Computed values

orthorhombic silver aluminium oxide; HSE06 hybrid DFT; calculated Eg (direct): 2.66 eV
monoclinic trilead bis(orthophosphate) (C2/c, #15); HSE06 hybrid DFT; calculated Eg (direct): 4.98 eV
lithium metagermanate (Cmc21, #36); HSE06 hybrid DFT; calculated Eg (direct): 5.73 eV [experiment: optical gap = 6.0 eV]
AlCoO3 (R3c, #161); r2SCAN meta-GGA; calculated Eg (direct): 1.69 eV
CdSO4 (I41/a); r2SCAN meta-GGA; calculated Eg (direct): 3.99 eV
CdK2I2F2 (I4/mmm, #139); HSE06 hybrid DFT; calculated Eg (direct): 3.74 eV
NaB5C (P4mm, #99); HSE06 hybrid DFT; calculated Eg (direct): 2.11 eV
InTlF6 (R-3, #148); HSE06 hybrid DFT; calculated Eg (direct): 4.75 eV